DFT results

rhombohedral Br3InSn (12-32) (No. 161) by r2SCAN+rVV10 → γ_surf 0.2 J m⁻²
orthorhombic As2MnSr2 (No. 72) by Boltzmann equation in r2SCAN+rVV10 → ratio of coherence conductivity κc to total lattice thermal conductivity κL at room temperature (BTE with the r2SCAN functional) 5.31 %, mean relative spectral width of the phonon modes at room temperature from Boltzmann transport theory at the r²SCAN level 1.49 %
zinc-blende SeZn (No. 216) by DFT (r2SCAN) (remark: without LO-TO splitting) → maximum zone-center phonon frequency (no LO-TO splitting) 204 cm⁻¹ [observed: highest zone-centre phonon 205 cm⁻¹ (zinc blende, powder, 300 K, Raman scattering)]
monoclinic Al4O8Si (No. 12) by r2SCAN+rVV10 → K0 205 GPa [observed: Al4O8Si (mullite, Pbam): bulk modulus 167.5 GPa (single crystal, 298 K, derived from single-crystal elastic constants, resonant ultrasound spectroscopy)]
cubic Al6Ca4O13 (No. 217) by Boltzmann equation in r2SCAN → mean relative spectral width of the phonon modes at room temperature from Boltzmann transport theory at the r²SCAN level 1.40 %
monoclinic Rb2S3Si (No. 12) by hybrid DFT (HSE06) → net magnetic moment μ 0.0 μB per atom
monoclinic CoMg2O8Ta2 (No. 15) by r2SCAN+U → modulus of elasticity in shear 70 GPa, Young's modulus E 183 GPa
rhombohedral CaNaO6Ta2 (No. 155) by DFT (r2SCAN) → rms Fermi velocity 5.76 10⁵ m/s, plasma frequency along the a axis 3.72 eV, plasma energy along the b direction 3.72 eV, ωp,c 3.88 eV